Fe2Ta in #194 by DFT (PBEsol) => spin magnetic moment μ_S on the tantalum atom 0.08 μB, spin magnetic moment μ_S on the iron atom 0.82 μB
magnesium plumbide in #225 by revTPSS => longitudinal sound velocity 3.71 km/s, transverse speed of sound 2.16 km/s, θ_D 238 K; vs measured: Debye temperature = 244 K (300 K)
BST50 in #225 by PBE0 => a 7.873 angstrom
Nb2O15Pb2Se4 in #15, r2SCAN-optimized structure by PBE0 => calculated electronic band gap 4.59 eV; vs measured: Nb2O15Pb2Se4 (monoclinic): band gap = 3.15 eV
Ag2CrO4 in Pnma by HSE06 hybrid DFT => a 10.248 angstrom, b-axis length 6.993 angstrom, lattice constant c 5.657 angstrom; vs measured: a = 10.065, b = 7.013, c = 5.538 Å (powder X-ray diffraction, on the paper's own axes)
dibismuth trimolybdenum dodecaoxide in #14 by DFT (PBEsol) (remark: of the electrons alone, at long wavelengths) => index of refraction 2.39, optical anisotropy Δn 0.159
CuAl2-type iron digermanide by revPBE+D3 (remark: in its own antiferromagnetic order) => net spin moment 0.00 μB/atom
B20Eu9MgO41S2 in #176 by r²SCAN+D3 => a 8.245 angstrom, lattice constant c 24.943 angstrom
LiCaAlF6 in P-31c by revPBE => a 5.156 angstrom, lattice constant c 9.873 angstrom; vs measured: a = 5.008, c = 9.643 Å
tetragonal potassium borohydride by BEEF-vdW, with its ensemble's spread => E_f -0.41 eV/atom; vs measured: KBH4 (Fm-3m): formation enthalpy = -227.4 kJ/mol (298 K)
rocksalt silver bromide in #225 by revTPSS => compression modulus 46 GPa; vs measured: bulk modulus = 40.8 GPa (single crystal, 298 K, from single-crystal elastic constants)
CsCl-type iron monoaluminide by BEEF-vdW => V/N 12.2 Å³ per atom; vs measured: volume = 12.32 Å³/atom (diffraction)